Computed values

PET-MAD-S 1.6 (machine-learned potential) run on ordered Ti0.5Zr0.5C (space group I4_1/amd, no. 141) finished: energy of formation = -0.97 eV/atom
revPBE run on zinc-blende BeS finished: volume = 14.8 Å³/atom
PBEsol run on NaCl-type SrSe, under an applied pressure of 2 GPa finished: theoretical smallest direct gap = 2.538 eV; vs lab value: SrSe (Fm-3m) at ambient pressure: smallest direct gap 4.47 eV (single crystal, optical spectra)
PBE+D3(BJ) run on LaSi2Ge2 (space group P-3m1, no. 164) (remark: doubtful: it includes the strain energy of another functional's geometry) finished: energy of formation = -0.29 eV/atom
PET-OMat-S+D3(BJ) (machine-learned potential) run on ordered GaP0.25As0.25Sb0.5 (space group I-42m, no. 121) finished: lowest optical phonon at the zone centre (negative if imaginary) = 63.65 cm⁻¹
SevenNet-l3i5 (machine-learned potential) run on TiMo3Al2C2 (titanium molybdenum aluminum carbide) (space group P3m1, no. 156) finished: shear modulus (Hill average) = 64.12 GPa, Young's modulus (Hill average) = 169.7 GPa, elastic constant C11 = 238.2 GPa, elastic constant C12 = 108.5 GPa, elastic constant C13 = 123.5 GPa, elastic constant C33 = 251.0 GPa
r2SCAN run on Ni3Si (nickel silicide) (space group Pm-3m, no. 221), +1.6% [111] uniaxial strain finished: volume = 10.5 Å³/atom
PBE run on fcc Ca (space group Fm-3m, no. 225), +2% equibiaxial strain in (111) (remark: doubtful) finished: Drude plasma energy (mean over directions) = 4.543 eV, Drude plasma energy (in the basal plane) = 4.786 eV
r2SCAN run on CsCl-type RuAl (remark: without LO-TO splitting) finished: top optical phonon = 323 cm-1
LDA run on D022 VPt3 finished: energy of formation = -0.47 eV/atom; vs lab value: formation enthalpy -110 kJ/mol (direct synthesis calorimetry at 1473 K)
PBEsol run on Zr2Ag intermetallic (space group I4/mmm, no. 139) finished: lattice constant a = 3.204 Å, lattice constant c = 12.02 Å, density = 7.819 g/cm³, mean distance to the nearest neighbour = 2.991 Å; vs lab value: a = 3.246, c = 12.004 Å (MoSi2 type)
PBEsol run on 2H-Si, +2.4% [11-20] uniaxial strain (remark: without LO-TO splitting) finished: top optical phonon = 498 cm-1; vs lab value: unstrained Si (4-layer polytype, P63/mmc): highest zone-centre phonon 516 cm⁻¹ (powder, Raman at room temperature)